First-principles data

crystal & space group & system & method & remark & volume per atom [Å³ per atom] & measured \\
\hline
tetragonal ZrSi$_5$N$_8$ & I$\bar{4}$ & - & PBEsol & - & 10.5 & - \\
cubic RbNiF3 & Pm-3m & - & PBE & - & 14.0 & RbNiF3 (P63/mmc): volume 14.10 Å³/atom (diffraction) \\
monoclinic KSc$_2$CuO$_4$ & C2/m & external pressure of 4 GPa & PET-MAD-S 1.6 (machine-learned potential) & - & 13.0 & - \\
orthorhombic ZrSe$_2$ & Pca2$_1$ & external pressure of 7.5 GPa & r2SCAN & - & 21.5 & - \\
famatinite Cu$_3$SbS$_4$ & I$\bar{4}$2m & +2% biaxial strain parallel to (001) & PBEsol & - & 19.2 & unstrained Cu3SbS4 (I-42m): volume 19.55 Å³/atom (diffraction) \\
kyanite (Al$_2$SiO$_5$) & P$\bar{1}$ & external pressure of 4.5 GPa & PET-OMAD-S (machine-learned potential) & - & 9.0 & Al2SiO5 (P-1) at ambient pressure: volume 9.13 Å³/atom (diffraction) \\
Cd5ZnS5Se & P31m & - & r2SCAN & - & 24.9 & - \\
trigonal MoSnS$_4$ & P$\bar{3}$m1 & - & rev-vdW-DF2 & - & 20.2 & - \\
ZrTi2VSi4 & Pmmm & - & PET-OMat-S (machine-learned potential) & - & 15.1 & - \\
orthorhombic WTiO$_4$ & Cmmm & +0.75% [001] uniaxial strain & LDA & - & 10.5 & - \\
rhombohedral PdFe & R$\bar{3}$m & - & SevenNet-l3i5 (machine-learned potential) & not the ground state & 13.7 & - \\
tetragonal Ba$_2$ZrTiO$_6$ & P4/mmm & +1% biaxial strain parallel to (001) & MACE-MPA-0+D3(BJ) (machine-learned potential) & - & 14.2 & - \\
zinc-blende AlAs & F-43m & - & GFN1-xTB (tight binding) & - & 21.7 & volume 22.67 Å³/atom (diffraction) \\
La3YO6 & Cm & - & BLYP+D3(BJ)-ATM & - & 15.8 & - \\
orthorhombic MgEu$_2$BSi$_2$ & Fddd & - & PBE+U & - & 22.1 & - \\
orthorhombic MgZr$_2$O$_5$ & Cmcm & -0.75% biaxial strain parallel to (001) & rigid-ion Morse (force field) & - & 13.7 & - \\